First-principles data

Calculations on strontium (Sr) (Im$\bar{3}$m, cubic) with BLYP (remark: doubtful: the pseudopotential, basis or grid may have caused an error) yield a volume per atom of 52.6 Å³/atom. Measurements on Sr (Fm-3m) find a volume of 56.32 Å³/atom (diffraction).
With DFT (LDA), we obtain for AgCu2Pt (I-4m2) a volume per atom of 13.3 Å³/atom.
With DFT (LDA), we obtain for triclinic MgTl₂SeSTe₂ (P1, triclinic) a volume per atom of 30.4 Å³/atom.
With vdW-DF2, we obtain for wurtzite CdSe (P63mc) (-0.5% biaxial strain in the (11-20) plane) a volume per atom of 32.2 Å³/atom. As measured, unstrained CdSe (P63mc) has a volume of 28.05 Å³/atom (diffraction).
Calculations on ScCd2 (P6/mmm) with BEEF-vdW yield a volume per atom of 22.7 Å³/atom.
With HISS, we obtain for MgCd2Zn2O5 (R3m) (-1% biaxial strain in the (10-10) plane) a volume per atom of 13.2 Å³/atom.
Calculations on trigonal Ag₂ThBr₆ (P-31m) with optB88-vdW yield a volume per atom of 30.7 Å³/atom.
Calculations on InAlSe2Te (Cm) with HSE06+D3(BJ) yield a volume per atom of 24.6 Å³/atom.
With r2SCAN+rVV10, we obtain for CaNi$_{3}$ZnAl (P2/m, monoclinic) a volume per atom of 14.6 Å³/atom.
Calculations on NiAs-type MgTe (P63/mmc) with AM05 yield a volume per atom of 25.9 Å³/atom. Measurements on MgTe (P63mc) find a volume of 32.42 Å³/atom (diffraction).
Calculations on Mg$_{4}$Te$_{5}$O$_{3}$ (R3, rhombohedral) with DFT-r2SCAN yield a volume per atom of 20.5 Å³/atom.
With DFT-r2SCAN, we obtain for Ta3NbW2 (P4/mmm) a volume per atom of 17.2 Å³/atom.
With PET-OMat-S (machine-learned potential), we obtain for PdCu$_{5}$ (Cmmm, orthorhombic) a volume per atom of 12.4 Å³/atom.
With DFT-HSE06, we obtain for Ba$_{2}$GaNbO$_{6}$ (Fm$\bar{3}$m, cubic) a volume per atom of 13.0 Å³/atom.
With DFT (LDA), we obtain for Ga4AlInAs2Sb4 (C2) a volume per atom of 26.8 Å³/atom.
With DFT-PBEsol, we obtain for BaAg$_{2}$S$_{2}$ (P$\bar{3}$m1, trigonal) a volume per atom of 22.8 Å³/atom. In experiments on BaAg2S2 (P-3m1), the volume is 23.97 Å³/atom (diffraction).
Calculations on ordered K$_{0.5}$Cs$_{0.5}$MgAs (P4mm, tetragonal) with PET-OMAD-S (machine-learned potential) yield a volume per atom of 28.6 Å³/atom.
Calculations on MgIr$_{3}$ (Imm2, orthorhombic) (at 6 GPa) with PET-OMat-S (machine-learned potential) yield a volume per atom of 14.4 Å³/atom.
Calculations on RbLiS (P$\bar{6}$m2, hexagonal) with AM05 yield a volume per atom of 25.2 Å³/atom. Experimentally, RbLiS (P4/nmm) has a volume of 23.67 Å³/atom (diffraction).
With PET-OMat-S (machine-learned potential), we obtain for FeGa$_{2}$ (Pmmm, orthorhombic) a volume per atom of 15.6 Å³/atom.
With DFT (LDA), we obtain for ordered HfS$_{1.5}$Se$_{0.5}$ (Pm, monoclinic) a volume per atom of 21.3 Å³/atom.
Calculations on Ba$_{2}$IrNiO$_{6}$ (Fm$\bar{3}$m, cubic) with DFT-r2SCAN yield a volume per atom of 13.0 Å³/atom.
With r2SCAN-L, we obtain for ScCu5 (F-43m) a volume per atom of 13.4 Å³/atom.
With DFT-r2SCAN, we obtain for ZnHfN$_{2}$ (P3m1, trigonal) (at 15 GPa) a volume per atom of 11.3 Å³/atom.